Computed values

| Formula | Space group | Case | Method | Remark | Magnetic moment [μB/atom] | experiment |
|---|---|---|---|---|---|---|
| Li₇Mn₄CoO₁₂ | C2, no. 5 | - | PBEsol | not the ground state | 0.58 | - |
| Ba₂NiB₂O₆ | C2/m, no. 12 | - | PBE+U | - | 0.00 | - |
| Eu₂CdB₂O₆ | C2/m, no. 12 | - | PBE+U | - | 1.27 | - |
| FeF3 | Pm-3m | +1.6% biaxial strain in the (001) plane, other dimensions held | LDA | - | 1.23 | - |
| hexagonal MnPtGa | P6₃/mmc, no. 194 | - | AM05 | - | 1.22 | saturation moment per atom 0.8767 μB (Ni2In type, powder, 4 K, VSM magnetometry) |
| K₂NiVF₈ | P2/c, no. 13 | - | r²SCAN | - | 0.25 | - |
| MgCu₂Zn₃O₆ | R3, no. 146 | lattice fixed to that of MgCd₂Zn₃O₆ | PBE | - | 0.17 | - |
| NaCrP₂O₇ | P2₁, no. 4 | - | PBE+U | - | 0.27 | - |